Q: What does DFT-r2SCAN give for rhombohedral Al4Cu9Sr in No. 161?
A: The volume is 14.5 A^3/atom.

Task: estimate the DFT-r2SCAN result for monoclinic SrSi4O9 in No. 5.
Answer: volume 14.2 A^3/atom

Q: What does DFT-r2SCAN give for orthorhombic Ni2LaAs2 in No. 62?
A: The volume is 17.9 A^3/atom.

Q: What does DFT-r2SCAN give for rhombohedral rubidium niobate in No. 160?
A: The volume is 13.7 A^3/atom.
When RbNbO3 (P-1) is measured, the volume is 17.27 Å³/atom (diffraction).